Computed values

ScTaO4 [Cmc21] by PBEsol => volume 13 Å³/atom
Al1 As2 Ga3 P2 [Cm] by GFN1-xTB (tight binding) => volume 23 Å³/atom
Br3 Cl3 Ti1 Zr1 [P31m], -0.5% (0001) biaxial strain by PBE+D3(BJ) => volume 27 Å³/atom
Cu10 Sc1 Sr1 [P6/mmm] by SevenNet-0 (machine-learned potential) => volume 15 Å³/atom
As4 Ga3 In1 [P3m1] by GFN1-xTB (tight binding) => volume 24 Å³/atom
Co1 Fe3 Ni1 Pt1 [P4mm] by EAM (force field) (remark: doubtful: it relaxed to a cell whose proportions differ from the given one's by over 8%) => volume 12 Å³/atom
O8 Si1 Sn3 [Cmmm] by SevenNet-l3i5 (machine-learned potential) => volume 11 Å³/atom
Pb1 S1 Sn1 Te1 [R3m] by LDA => volume 35 Å³/atom
Ba3 S6 W1 [Fm-3m] by PET-OMAD-S (machine-learned potential) => volume 28 Å³/atom
Pb4 Pt1 [P4/nbm] by PET-OMAD-S (machine-learned potential) => volume 27 Å³/atom [expt.: volume 26.55 Å³/atom (diffraction)]
Hf1 Se2 Te2 Zr1 [Pm] by PBE+D3(BJ) => volume 26 Å³/atom
2H-tungsten disulfide by LDA => volume 17 Å³/atom [expt.: volume 17.68 Å³/atom (diffraction)]
B2 Co1 Fe2 Ni1 [Fmm2], +1.5% (001) biaxial strain by PET-OMat-S (machine-learned potential) => volume 9 Å³/atom
zinc-blende mercury telluride, ε_[001] = +2.4%, uniaxial by Stillinger-Weber (force field) => volume 34 Å³/atom [expt.: unstrained HgTe (F-43m): volume 34.01 Å³/atom (diffraction)]
C1 Ge2 Si2 Ta1 [P3m1] by PET-OMat-S (machine-learned potential) => volume 18 Å³/atom
As7 Ga6 In1 [R3m], P = 8 GPa by GFN1-xTB (tight binding) => volume 22 Å³/atom
N5 Ti4 Zr1 [I4/m], ε_[100] = -3%, uniaxial by PBEsol => volume 10 Å³/atom
Pb1 S6 Zn5 [P3m1] by MACE-MPA-0+D3(BJ) (machine-learned potential) => volume 21 Å³/atom
N4 Ti1 V2 W1 [Pmm2], +1.6% (001) biaxial strain by GFN1-xTB (tight binding) => volume 8 Å³/atom
Co8 Mo1 Ni1 [P3m1] by EAM (force field) => volume 12 Å³/atom
double perovskite LiSr2ReO6 [Fm-3m] by r²SCAN+rVV10 => volume 12 Å³/atom
rock-salt potassium chloride [Fm-3m] by PET-MAD-S 1.6 (machine-learned potential) => volume 31 Å³/atom [expt.: volume 31.15 Å³/atom (diffraction)]
GeSi3O8 [C2/m], +1.5% biaxial strain in the (100) plane by PET-MAD-S 1.6 (machine-learned potential) => volume 8 Å³/atom
BaMgSe2 [R-3m], at 4 GPa by PBEsol => volume 25 Å³/atom